Simulation summary

PET-OMat-S+D3(BJ) (machine-learned potential) gives In3Ga4P7 (R3m) (remark: without LO-TO splitting) a top zone-centre optical mode of 377 cm^-1. DFT-r2SCAN gives CdZnSSe (P3m1) a static dielectric constant of 9.2. LMBJ predicts that the thallium indium fluoride TlIn3F4 (#107) has an average electron effective mass of 0.35 m_e. DFT-PBEsol predicts that In1 P1 Si1 (#160) has a calculated bandgap of 0.77 eV. r²SCAN+D4 gives Mg1 O8 Si2 Zn3 (#8) (remark: doubtful: the cell and its end members may not have kept one structure) a mixing energy relative to Mg2SiO4 and Zn2SiO4 in the Cmc21 structure of 1.294 meV atom⁻¹. PET-MAD-S 1.6+D3(BJ) (machine-learned potential) predicts that Ge1 P6 Si2 Zn3 (#5) has a volume per atom of 18.9 Å³ per atom. PET-OMAD-S (machine-learned potential) gives intermetallic MgRhAgGa (#216) a volume per atom of 14.9 Å³ per atom. PET-OMAD-S (machine-learned potential) gives the sodium barium phosphide NaBaP (#189) (remark: without LO-TO splitting) a top zone-centre optical mode of 200 cm^-1. DFT (LDA) gives ordered Sc0.5Al0.5N (#156) a volume per atom of 11.9 Å³ per atom. DFT-PBEsol gives the hafnium tungsten titanium carbide HfWTi2C4 (#47) a volume per atom of 10.5 Å³ per atom. DFT-PBEsol predicts that In3GaP4 (P3m1) has a lowest zone-center optical phonon frequency (negative if imaginary) of 44.63 cm^-1. MS2 predicts that hcp ruthenium (#194) (uniaxial strain ∥ [1-100]: +2%) has a D(E) averaged from about 0.2 eV below to about 0.2 eV above EF of 0.798 states/eV per atom and a Fermi velocity averaged over the Fermi surface of 6.462 10⁵ m/s. BEEF-vdW predicts that KLaSi2O6 (Fm-3m) has an average electron effective mass of 0.31 m_e. DFT-PBEsol gives wurtzite-kesterite Ag2ZnSiS4 (+3% (010) biaxial strain) a volume per atom of 20.7 Å³ per atom. PET-MAD-S 1.6 (machine-learned potential) predicts that omega-titanium (uniaxial strain ∥ [1-100]: -1.2%) has an E(ε) − E(0) of 1.064 meV atom⁻¹ and a stress along the uniaxial loading direction (positive for tension) of -1.688 GPa. MS-PBEl gives Se1 Sn3 Sr1 Te3 (#38) a volume per atom of 32.6 Å³ per atom. DFT-PBEsol predicts that ordered Sc0.5In0.5N (#156) (under 12 GPa) has a volume per atom of 13.1 Å³ per atom. evGW0@r²SCAN gives the potassium magnesium antimonide KMg4Sb3 (#166) (+2% (0001) biaxial strain) a calculated min. direct gap of 1.583 eV. PET-OMat-S (machine-learned potential) gives Ba3SrAg4Se6 (Cm) (-0.5% biaxial strain in the (100) plane) an E(ε) − E(0) of 0.318 meV atom⁻¹ and a direction-averaged in-plane stress σip (positive for tension) of -0.365 GPa. DFT-PBEsol gives BeSO4 (I-4) (at 3 GPa) a lowest zone-center optical phonon frequency (negative if imaginary) of 196.8 cm^-1, an average κL at room temperature of 20.10 W m⁻¹ K⁻¹, a lattice thermal conductivity κ⊥ (normal to c) at room temperature of 20.26 W m⁻¹ K⁻¹, a κL,c(300 K) of 19.78 W m⁻¹ K⁻¹ and a direction-averaged lattice contribution to the thermal conductivity at room temperature with every element isotopically pure of 20.16 W m⁻¹ K⁻¹. DFT-PBEsol gives B2 La1 N1 Rh2 (#139) (remark: without LO-TO splitting) a top zone-centre optical mode of 1161 cm^-1. DFT-PBEsol gives LuZr3Al8 (P3m1) a resistivity ρ at 300 K of 33.8 μΩ cm. DFT-PBEsol gives Be2Ti (P6/mmm) an E_form of -0.14 eV per atom. v2-sregTM gives L12 CrPt3 (#221) (+0.75% (110) biaxial strain) a magnetic moment per atom of 0.69 μB/atom. When CrPt3 (Pm-3m) is measured, the net moment is 0.63 μB/atom (from the magnetisation, on an annealed alloy).